Simulation summary

Calculations on RbAgO (I4/mmm) (-1% biaxial strain in the (001) plane) with GGA-PBEsol yield an energy relative to the unstrained cell of 1.092 meV/atom and a mean in-plane stress, positive in tension of -0.676 GPa.

With LDA, we obtain for InAl3Sb4 (Pmm2) (on the lattice of GaAl3Sb4) a density of states within about 0.2 eV of the Fermi level of 0.628 states/eV per atom.

With GGA-PBEsol, we obtain for sodium iridium platinum oxide (Na8IrPtO8) (P4/m, tetragonal) (+2.4% uniaxial deformation along [110]) an energy relative to the unstrained cell of 1.594 meV/atom and a uniaxial stress, positive in tension of 1.599 GPa.

Calculations on spinel cadmium gallate (Fd-3m, cubic) with PBE0@PBE yield a theoretical band gap of 3.8 eV. In experiments on CdGa2O4 (Fd-3m), the band gap is 3.5 eV (powder, diffuse reflectance).

With GGA-PBEsol, we obtain for indium manganese fluoride (InMnF4) (P-43m, cubic) a volume of 18 Å³ per atom.

With GW (G0W0@PBE), we obtain for GaY3N4 (P-43m) a theoretical smallest direct gap of 1.083 eV.

With GGA-PBEsol, we obtain for YMnSe3 (P63/mmc) a largest spin moment on one atom of 3.725 μB.

Calculations on ZrHf2C2Si (P3m1, trigonal) (-1.2% biaxial strain parallel to (0001)) with GGA-PBEsol yield a density of states within about 0.2 eV of the Fermi level of 0.264 states/eV per atom, an energy relative to the unstrained cell of 4.868 meV/atom and a mean in-plane stress, positive in tension of -4.592 GPa.